At the HSE06 level, LaYGaAl [Amm2] shows a ΔEf of -0.6 eV/atom.
According to HSE06, Li₂ClI [I4̄2d] ((001) biaxial strain, ε∥ = +3%, ε⊥ = 0) has a theoretical direct gap Eg,dir of 5.322 eV.
At the r2SCAN+SOC level, Sr₂FeAgO₆ [R3̄] shows a density of electronic states g(E) within roughly 0.2 eV on either side of the Fermi level of 0.298 states/eV per atom, a largest atomic spin magnetic moment of 2.736 Bohr magnetons and a largest single-atom μ_orb (magnitude) of 0.022 Bohr magnetons.
At the PBEsol level, ZrTaIr₆ [P4/mmm] shows an intrinsic resistivity at 300 K of 9 μΩ cm.
According to SevenNet-0 (machine-learned potential), LaYCu₂O₄ [P3̄m1] has a ΔEf of -2.4 eV/atom.
According to MACE-MPA-0 (machine-learned potential), Co6In2CN [Fm-3m] has a B0 of 191 GPa.
At the r2SCAN+rVV10 level, Cs3AuBr2 [I4/mmm] shows a hole conductivity effective mass (directional harmonic mean) of 0.869 m_e.
According to WC, NbVN₂ [Imm2] (uniaxially strained by +2.4% along [001]) has a density of electronic states g(E) within roughly 0.2 eV on either side of the Fermi level of 0.159 states/eV per atom and a ⟨vF⟩ of 2.690 10⁵ m/s.
According to LDA, CdMg₄S₄Se [I4̄m2] has a cell volume per atom of 23 Å³ per atom.
According to HSE06, Pb₅S₂Se₂Te [R3m] (+2% strain along [0001], no Poisson relaxation) has a theoretical band gap Eg of 1.0 eV.
According to HSE06, half-Heusler TiIrAs ((001) biaxial strain, ε∥ = +1%, ε⊥ = 0) has a theoretical direct gap Eg,dir of 1.372 eV.
At the PBEsol level, HfSi₂ [P6₄22] shows a cell volume per atom of 16 Å³ per atom. In experiments on HfSi2 (Cmcm), the volume is 16.23 Å³/atom (diffraction).
According to MACE-MPA-0 (machine-learned potential), B₇N₅P₂ [I4̄m2] (remark: doubtful: it relaxed to a cell whose proportions differ from the given one's by over 8%) has a B0 of 292 GPa.
According to PBEsol, Ag₆InSb [P6̄m2] has a density of electronic states g(E) within roughly 0.2 eV on either side of the Fermi level of 0.262 states/eV per atom.
According to HSE06, Sr₈RuRh₃ [Pm3̄m] has a frequency of the lowest Γ-point optical mode (negative values denote imaginary frequencies) of -44.61 1/cm.
According to HSE06, FeSbAs [Pmn2₁] has a cell volume per atom of 17 Å³ per atom.
At the SCAN0 level, Ca₆Se₄S [C2] shows a theoretical band gap Eg of 1.7 eV.
According to DD-RSH-CAM, CsRbTeF₆ [P3] has a theoretical direct gap Eg,dir of 9.075 eV.
At the PET-MAD-S 1.6+D3(BJ) (machine-learned potential) level, Zn4S2SeTe [Pm] (-0.8% uniaxial strain along [100]) shows an energy difference ΔE with respect to the unstrained lattice of 0.476 meV atom⁻¹ and a uniaxial stress σ (positive in tension) of -0.858 GPa.
According to HSE06, MgZr₂O₅ [Cmcm] has a theoretical band gap Eg of 6.1 eV.
At the r2SCAN level, Al₃PAsSb [C222] shows a hole conductivity effective mass (directional harmonic mean) of 0.272 m_e.
According to PET-OMat-S (machine-learned potential), Cd4HgS4Se [R3m] has a G_VRH of 16.94 GPa, a VRH Young's modulus of 45.68 GPa, an elastic stiffness coefficient c11 of 77.94 GPa, an elastic stiffness coefficient c12 of 38.60 GPa, an elastic stiffness coefficient c13 of 33.37 GPa and an elastic stiffness coefficient c33 of 84.29 GPa.
At the HSE06 level, Ti₄Si₃Ge [C2/m] shows a density of electronic states g(E) within roughly 0.2 eV on either side of the Fermi level of 0.381 states/eV per atom.
At the HISS level, InSnCu4 [F-43m] (on the lattice of InNbCu4) (remark: without LO-TO splitting) shows a maximum zone-center phonon frequency (no LO-TO splitting) of 312 1/cm.
According to HSE06+D3(BJ), Ti₂Sn₃S₇Se₃ [P3m1] (uniaxially strained by +0.75% along [112̄0]) (remark: doubtful) has a theoretical band gap Eg of 0.7 eV.
At the HISS level, Mg2PbSiSb4 [I-4] shows a theoretical band gap Eg of 0.9 eV.
At the mBJ level, SnSSe [I4₁md] shows a theoretical direct gap Eg,dir of 1.424 eV.
At the r2SCAN level, SnZr₃STe₇ [P3m1] shows a theoretical band gap Eg of 0.0 eV.
According to PBEsol, ZrMo₃B₄ [Pmm2] has a ΔEf of -0.6 eV/atom.
According to BEEF-vdW, NiFBr [P2₁/m] has a cell volume per atom of 20 Å³ per atom.
At the PET-MAD-S 1.6+D3(BJ) (machine-learned potential) level, K₂CdThS₄ [P2/m] shows a G_VRH of 24.49 GPa, a VRH Young's modulus of 62.30 GPa, a Γ-point frequency of the computational cell's topmost phonon branch of 315.9 1/cm, a Hill-averaged Poisson ratio of 0.272, a polycrystalline longitudinal elastic wave velocity vl of 4.215 km s⁻¹ and a transverse wave speed cT in a polycrystalline solid of 2.360 km s⁻¹.
According to MACE-MPA-0 (machine-learned potential), CaSnO3 [R-3] (-3% uniaxial strain along [11-20], other dimensions held) has an energy difference ΔE with respect to the unstrained lattice of 9.255 meV atom⁻¹ and a uniaxial stress σ (positive in tension) of -7.206 GPa.